Calculated properties

crystal & space group & functional & remark & result & observed \\
\hline
hexagonal VB$_2$ & - & revPBE+D3 & - & E$_f$ -0.85 eV/atom & formation enthalpy = -203.8 kJ/mol (hexagonal, 298 K) \\
L12 ScAl$_3$ & Pm$\bar{3}$m & BEEF-vdW & - & E$_f$ -0.46 eV/atom & formation enthalpy = -174 kJ/mol (L12 ordered cubic, 300 K) \\
Li2EuGeS4 & I-42m & GGA-PBE & - & a-axis lattice constant 6.554 Å; lattice parameter c 7.741 Å & a = 6.545, c = 7.696 Å (tetragonal, 173 K) \\
K$_2$Si$_2$O$_5$ & Cc & r2SCAN0 & - & E$_f$ -2.78 eV/atom & formation enthalpy = -2508.7 kJ/mol, or -2.889 eV/atom (monoclinic, 298 K) \\
rock-salt PbTe & Fm-3m & r2SCANh & - & incompressibility 43 GPa & bulk modulus = 40.85 GPa (rock salt, single crystal, from stiffness constants) \\
Cs2Cd3Te4 & Ibam & B3LYP & - & E$_f$ -0.91 eV/atom & - \\
Ni$_2$Mo$_3$O$_8$ & P6$_3$mc & GGA-PBEsol & - & E$_f$ -1.59 eV/atom & - \\
Ca$_2$CuO$_3$ & Immm & LDA & - & sound velocity, longitudinal 7.26 km s⁻¹; transverse sound velocity 4.09 km s⁻¹; characteristic Debye temperature Θ 586 K & Debye temperature = 521 K (single crystal, calorimetric, heat capacity) \\
thenardite (Na$_2$SO$_4$) & Fddd & B3LYP & - & static relative permittivity 5.9 & static permittivity = 7.9 (298 K) \\
ZnAl$_2$O$_4$ spinel & - & HSE06 & - & V/N 9.4 Å³ per atom & volume = 9.46 Å³/atom (diffraction) \\
Na$_2$Zn$_3$(SeO$_3$)$_4$ & C2/c & SCAN & - & E$_f$ -1.33 eV/atom & - \\
LuNi & Pnma & PBE+D3 & - & E$_f$ -0.48 eV/atom & formation enthalpy = -95 kJ/mol, or -0.49 eV per atom (give or take 0.023, by high-temperature direct synthesis calorimetry) \\
NbSe3 & P21/m & OFR2 & - & shear modulus of a randomly oriented polycrystal 22.4 GPa; aggregate Young's modulus 56.1 GPa; isotropic Poisson's ratio 0.252; stiffness matrix element C11 40.1 GPa; stiffness matrix element C12 13.9 GPa; stiffness matrix element C13 21.9 GPa & Young's modulus = 250 GPa (298 K, along chain axis, vibrating reed) \\
Cd$_4$As$_2$I$_3$ & Pa$\bar{3}$ & HSE06, corrected for spin-orbit coupling & - & E$_f$ -0.45 eV/atom & - \\
InBr & Cmcm & B3LYP & it relaxed far from the starting structure & high-frequency dielectric constant 2.76 & electronic permittivity = 6.5 \\
thiospinel ZnCr$_2$S$_4$ & - & PBE+U & the highest of several & LO phonon frequency at Γ 376 cm-1 & - \\
Ti$_3$SiC$_2$ & P6$_3$/mmc & optB88-vdW & - & V/N 12.1 Å³ per atom & volume = 11.96 Å³/atom (diffraction) \\
MnBr$_2$ & P$\bar{3}$m1 & r2SCAN+rVV10 & - & cohesive energy 3.36 eV/atom & cohesive energy = 3.09 eV per atom (heats of formation) \\
iron pyrite (FeS$_2$) & - & BEEF-vdW & - & a-axis lattice constant 5.439 Å & a = 5.4 Å (pyrite) \\
Heusler Mn2VGa & Fm-3m & PBE+D3 & - & a-axis lattice constant 5.753 Å & a = 5.914 Å (polycrystal, powder XRD) \\
NdPt2 & Fd-3m & r²SCAN & - & E$_f$ -1.14 eV/atom & formation enthalpy = -293.8 kJ/mol (powder, direct synthesis calorimetry) \\
Ni$_2$ZrAl & Fm$\bar{3}$m & GGA-PBEsol & - & spin moment at the Ni site 0.00 μB & - \\
ZnAs2 & P21/c & r2SCAN-L & - & E$_f$ -0.19 eV/atom & formation enthalpy = -73.61 kJ/mol (emf of a molten-salt cell) \\
L12 ZrRh$_3$ & - & BEEF-vdW & - & sound velocity, longitudinal 5.69 km s⁻¹; transverse sound velocity 3.18 km s⁻¹; characteristic Debye temperature Θ 418 K & Debye temperature = 436 K (calorimetric) \\